DFT results

Crystal; Symmetry; System; Functional; Result; measured
inverse perovskite Sr3NSb; -; -; GW (G0W0@PBE); calculated E_g^dir 0.622 eV; optical gap 1.15 eV (at an unstated temperature, by diffuse reflectance, on a powder)
Ti2NbN3; P-3m1; +1.6% biaxial strain in the (0001) plane; GGA-PBEsol; out-of-plane strain ε_⊥ for the (0001) orientation -1.328 %; -